With GGA-PBEsol, we obtain for Cd₂MgSeTe₂ (P3m1, No. 156) an elastic Debye temperature of 175.6 K.
Calculations on antifluorite Na2Se (Fm-3m) (+1% biaxial strain in the (110) plane) with GGA-PBEsol yield an energy relative to the unstrained cell of 0.376 meV/atom and a mean in-plane stress, positive in tension of 0.502 GPa.
Calculations on TaWSe₂Te₂ (P-6m2, No. 187) with GGA-PBE (remark: doubtful: it includes the strain energy of another functional's geometry) yield an energy of formation of -0.37 eV per atom.
Calculations on Si2GeO6 (C2) with vdW-DF-C09 (remark: doubtful) yield a hole mass (harmonic mean over directions) of 3.613 m_e.
With PBE+D3(BJ), we obtain for ordered CsSn₀.₅Ge₀.₅I₃ (P4/m, No. 83) (remark: doubtful: the gap is so narrow that the bands may be inverted) a mean electron mass of 0.07 electron masses.
With r²SCAN, we obtain for ZnO (F-43m) a volume of 11.9 Å³ per atom. Measurements on ZnO (P63mc) find a volume of 11.90 Å³/atom (298 K, diffraction).
With GLLB-SC, we obtain for caesium aluminium molybdate (CsAlMo₂O₈) (P-3m1, No. 164) (pressure: 1.5 GPa) a computed band gap of 6.15 eV.
Calculations on iron disulphide (FeS₂) (Pnnm, No. 58) (same cell size and shape as FeSe₂) with HSE06 yield a computed band gap of 2.32 eV.
With GGA-PBE, we obtain for Y₂GeSiO₇ (Cm, No. 8) (+1.5% [001] uniaxial strain) an energy relative to the unstrained cell of 0.987 meV/atom and a uniaxial stress, positive in tension of 1.668 GPa.
Calculations on Al₂Nb₃Ti₃C₄ (P3m1, No. 156) with SevenNet-l3i5 (machine-learned potential) (remark: without LO-TO splitting) yield a top optical phonon of 655 cm⁻¹.
Calculations on Ag₃LiI₄ (C2/m, No. 12) with PW91 yield a mean electron mass of 0.34 electron masses.
Calculations on ZrNbCN (R3m, No. 160) (pressure: 5 GPa) with GGA-PBE yield a change in volume of -1.801 %.
With GGA-PBE, we obtain for MnCaO₂ (C2/m, No. 12) ((001) biaxial strain, ε = -0.8%) (remark: doubtful) a hole mass (harmonic mean over directions) of 1.286 m_e.
Calculations on Ag14Mn2O9 (P3) with PBE+U yield an energy of formation of -0.50 eV per atom.
With GGA-PBEsol, we obtain for ordered Si₀.₅Ge₀.₅ (R-3m, No. 166) (+1.5% [0001] uniaxial strain) a computed band gap of 0.20 eV. In experiments on Si0.5Ge0.5 (alloy, amorphous), the optical gap is 1.43 eV (film, hydrogenated a-Si,Ge:H, about 50 at.% Ge, magnetron sputtered, Tauc plot).
With r²SCAN, we obtain for AuCs₂AsI₆ (P4/mmm, No. 123) an energy of formation of -0.93 eV per atom.
Calculations on VMg₂O₄ (Fd-3m, No. 227) (spin-paired calculation) with r²SCAN (remark: doubtful: the average over energy may be far from the value at the Fermi level itself, and can even change the other way) yield a density of states within about 0.4 eV of the Fermi level of 0.734 states/eV per atom.
With r²SCAN, we obtain for NbTi₂N₃ (Immm, No. 71) a volume of 9.9 Å³ per atom.
Calculations on cubic strontium titanium oxide (same cell size and shape as CaTiO₃) with LDA yield a computed smallest direct gap of 2.167 eV. Measurements on unstrained SrTiO3 (cubic perovskite, Pm-3m) find a smallest direct gap of 3.75 eV (Γ-Γ).
Calculations on Sr2TiNbO6 (P4/mmm) (+1.2% biaxial strain in the (110) plane) with GGA-PBEsol yield a lattice constant a of 5.609 Å, a lattice constant c of 4.018 Å, a density of 5.412 g/cm³, a mean distance to the nearest neighbour of 2.146 Å, a shortest distance from Ti to its first shell of neighbours of 1.955 Å and a longest distance from Ti to its first shell of neighbours of 2.009 Å.
With HSE06, we obtain for a sheet of ordered W₀.₅Mo₀.₅Se₂ (same cell size and shape as WMoS₄) an ionization potential of 5.48 eV.
With GGA-PBE, we obtain for ordered Sn₀.₅Ge₀.₅Si₂N₄ (Pm, No. 6) ((001) biaxial strain, ε = +0.8%) a mean electron mass of 0.40 electron masses.
Calculations on Ca₂SbVO₆ (I4/m, No. 87) with GGA-PBE yield a net moment of 0.20 μB per atom.
Calculations on ordered Hf₀.₅Zr₀.₂₅Ti₀.₂₅O₂ (I-42m, No. 121) (+1% [110] uniaxial strain) with PET-OMAD-S (machine-learned potential) yield an energy relative to the unstrained cell of -0.241 meV/atom and a uniaxial stress, positive in tension of -0.445 GPa.